Simulation summary

GGA-PBE predicts that PdNi3 (space group Fm-3m) has an energy of formation of 0.12 eV/atom.
PBE0@PBE predicts that LiMgN (space group Pnma) (-4.5% biaxial strain in the (100) plane, other dimensions held) has a computed band gap of 4.09 eV. In experiments on unstrained LiMgN (alloy, Fm-3m), the band gap is 3.2 eV (photoacoustic spectroscopy).
LDA predicts that cubic Fe4Co3Pt (space group Im-3m, No. 229) (remark: doubtful: it includes the strain energy of another functional's geometry) has an energy of formation of 0.10 eV/atom.
GGA-PBE gives trigonal CoAg2Al (space group P3m1, No. 156) (spins alternating (10-10) planes) a density of 8.168 g/cm³ and a mean distance to the nearest neighbour of 2.594 Å.
SevenNet-l3i5 (machine-learned potential) gives Hf2N (space group P42/mnm) (+3.6% biaxial strain in the (001) plane) a volume of 16.1 Å³/atom.
MACE-MPA-0 (machine-learned potential) predicts that monoclinic Ag2CuSn (space group Pm, No. 6) has a bulk modulus of 74 GPa.
GGA-PBEsol gives monoclinic GeSi2O6 (space group C2, No. 5) (+2.4% uniaxial strain along [001], other dimensions held) an energy relative to the unstrained cell of 1.798 meV/atom and a uniaxial stress, positive in tension of 2.217 GPa.
PET-OMAD-S (machine-learned potential) gives Ti3W3Zn4 (space group Amm2) a lowest optical phonon at the zone centre (negative if imaginary) of 53.42 cm⁻¹.
PET-OMat-S+D3(BJ) (machine-learned potential) predicts that monoclinic GeSi5N8 (space group Pm, No. 6) (+1.2% biaxial strain in the (010) plane) has a volume of 11.0 Å³/atom.
r²SCAN gives tetragonal MoFe2Al (space group I4/mmm, No. 139) (-4.5% biaxial strain in the (001) plane) (remark: doubtful) a density of states within about 0.4 eV of the Fermi level of 0.575 states/eV per atom.
GGA-PBEsol gives rocksalt SnTe (-1% biaxial strain in the (001) plane) (remark: without LO-TO splitting) a top optical phonon of 48 cm-1. In experiments on unstrained SnTe (rock salt, Fm-3m), the zone-centre TO phonon is 3.2 meV (4 K).
MACE-MPA-0 (machine-learned potential) gives tetragonal ZrSiN2 (space group P4/mmm, No. 123) a lowest optical phonon at the zone centre (negative if imaginary) of -519.1 cm⁻¹.
HSE gives monoclinic Sn3TeSSe4 (space group Cm, No. 8) (on the lattice of Pt3TeSSe4) a computed band gap of 0.00 eV.
GGA-PBE gives tetragonal Cd2SeTe (space group P-4m2, No. 115) a computed smallest direct gap of 0.398 eV.
GGA-PBE predicts that orthorhombic Sc4InN5 (space group Immm, No. 71) (+1.6% biaxial strain in the (010) plane) has a hole mass (harmonic mean over directions) of 0.443 m_e, an energy relative to the unstrained cell of 6.369 meV/atom and a mean in-plane stress, positive in tension of 5.372 GPa.
r²SCAN gives rhombohedral Cs2SnBr3I3 (space group R3m, No. 160) (+1% biaxial strain in the (11-20) plane) a lattice constant a of 8.218 Å, a lattice constant c of 19.85 Å, a density of 4.345 g/cm³, a mean distance to the nearest neighbour of 3.028 Å, a shortest distance from Br to its first shell of neighbours of 2.641 Å and a longest distance from Br to its first shell of neighbours of 2.644 Å.
r²SCAN gives rhombohedral BiSbO3 (space group R-3, No. 148) a mean electron mass of 0.72 m_e.
PBE0 predicts that rhombohedral In2TeSe (space group R3m, No. 160) has a computed band gap of 1.20 eV.
optB88-vdW predicts that berlinite AlPO4 (+1.2% shear strain between [1-100] and [11-20]) has a computed smallest direct gap of 5.692 eV.
SevenNet-0 (machine-learned potential) gives tetragonal Sr2ZrTiO6 (space group P4/mcc, No. 124) an energy of formation of -3.20 eV/atom.
GGA-PBE gives tetragonal Cu2HgHfS4 (space group I-42m, No. 121) a hole mass (harmonic mean over directions) of 1.125 m_e, a shear modulus (Hill average) of 16.53 GPa, a Young's modulus (Hill average) of 45.76 GPa, an elastic constant C11 of 80.65 GPa and an elastic constant C12 of 59.03 GPa.
GGA-PBEsol gives orthorhombic Ag5CuSn2 (space group Pmm2, No. 25) (+0.75% uniaxial strain along [100]) a longest distance from Ag to its first shell of neighbours of 2.998 Å and a mean transverse strain of -0.245 %.
LDA predicts that orthorhombic VWCN (space group Pmn21, No. 31) has an energy of formation of -0.81 eV/atom.
GGA-PBEsol predicts that AgMgBO3 (space group P63/mmc) has an energy of formation of -1.95 eV/atom.
GGA-PBEsol gives In2S3 (space group P61) a density of 4.215 g/cm³, a mean distance to the nearest neighbour of 2.461 Å, a lattice constant a of 6.909 Å, a lattice constant c of 18.63 Å and a mean distance from the S site to its 3 nearest neighbours of 2.534 Å. Experiment gives In2S3 (I41/amd) a density of 4.63 g/cm³.
LDA predicts that cubic Mg3As2 (space group Pn-3m, No. 224) (+1.6% biaxial strain in the (001) plane) has an energy relative to the unstrained cell of 3.844 meV/atom and a mean in-plane stress, positive in tension of 1.675 GPa.
optB88-vdW gives trigonal Ti5S2Se8 (space group P-3m1, No. 164) an energy of formation of -1.27 eV/atom.
GGA-PBE gives a sheet of Zr2SnPtSe8 an electron affinity of 5.01 eV.
rev-vdW-DF2 gives orthorhombic PdSbI (space group Pca21, No. 29) (-3% biaxial strain in the (001) plane) a computed band gap of 0.00 eV.
GW (G0W0@PBE) predicts that BaSrTi2O6 (space group Imm2) has a computed smallest direct gap of 3.553 eV. Experimentally, BaSrTi2O6 (alloy, Pm-3m) has a smallest direct gap of 3.96 eV (film, optical transmittance).
GGA-PBE predicts that tetragonal KGaCuAs2 (space group P-4m2, No. 115) (remark: doubtful) has a density of states within about 0.2 eV of the Fermi level of 0.199 states/eV per atom.
rev-vdW-DF2 predicts that orthorhombic SnBr2 (space group Pnma, No. 62) (-2.4% biaxial strain in the (001) plane) has a lattice constant a of 8.263 Å, a lattice constant b of 4.098 Å, a lattice constant c of 10.79 Å, a density of 5.065 g/cm³, a mean distance to the nearest neighbour of 2.878 Å and a shortest distance from Br to its first shell of neighbours of 2.854 Å. As measured, SnBr2 (Pnma) has a = 8.394, b = 4.237, c = 10.525 Å (X-ray powder diffraction, on the paper's own axes). As measured, unstrained SnBr2 (Pnma) has a density of 4.923 g/cm³.